Calculated properties

According to hybrid DFT (HSE06), diamond (carbon) (+1.5% (111) biaxial strain) has a theoretical band gap E$_g$ of 5.26 eV. Experimentally, unstrained C (diamond, Fd-3m) has a band gap of 5.5 eV (300 K).
At the DFT (PBE) level, ordered MnP$_{0.5}$As$_{0.5}$ [Pmc2$_1$] shows a theoretical band gap E$_g$ of 0.00 eV.
At the HSE06@PBE level, Li$_4$PbSe$_2$I$_2$ [P4/mmm] shows a theoretical band gap E$_g$ of 1.42 eV.
According to PW91, In$_2$AlAs$_3$ [I$\bar{4}$m2] (remark: doubtful: the gap is so narrow that the bands may be crossed or inverted) has a theoretical band gap E$_g$ of 0.11 eV.
At the HSE06@PBE level, ZB gallium(III) arsenide shows a theoretical band gap E$_g$ of 1.23 eV. In experiments on GaAs (F-43m), the band gap is 1.4 eV (zincblende).
According to HSE06@PBE, GaAlO$_3$ [R3] has a theoretical band gap E$_g$ of 5.70 eV. In experiments on GaAlO3 (alloy, R-3c), the band gap is 6.45 eV (film, XPS energy-loss onset).
At the DFT (PBEsol) level, ordered Sc$_{0.5}$Ga$_{0.5}$N [P3m1] shows a theoretical band gap E$_g$ of 0.86 eV.
According to DFT (PBEsol), Ni$_2$Cu$_3$ [C2/m] (uniaxially strained by -3% along [100], zero transverse strain) has a theoretical band gap E$_g$ of 0.00 eV.